First-principles data

Crystal, Space group, Case, lab value, Theory, Result
beta-cristobalite SiO2, I-42d, -, SiO2 (P3221): volume = 12.56 Å³/atom (diffraction), LDA, average volume per atom 14.7 Å3/atom
Zn2STe, P-4m2, -, -, PBEsol, lattice constant a 4.051 Å; lattice constant c 5.688 Å; density ρ 5.165 g/cm3; mean nearest-neighbour distance 2.427 Å; smallest first-neighbour distance of zinc 2.373 Å; longest Zn bond length in the first coordination shell 2.586 Å
GeSi3, P-4m2, applied [110]–[001] shear of +4.5%, -, LDA, calculated electronic band gap 0.00 eV
hexagonal close-packed Re, -, under 6 GPa, -, PBEsol, lowest optical phonon frequency at Γ (imaginary shown as negative) 105.8 1/cm